DFT results

Crystal, Symmetry, Method, Predicted lowest Ce³⁺ 4f → 5d excitation energy [eV]
fergusonite LuTaO4, "C2/c, monoclinic", "PBEsol ΔSCF, scaled to measurement", 3.07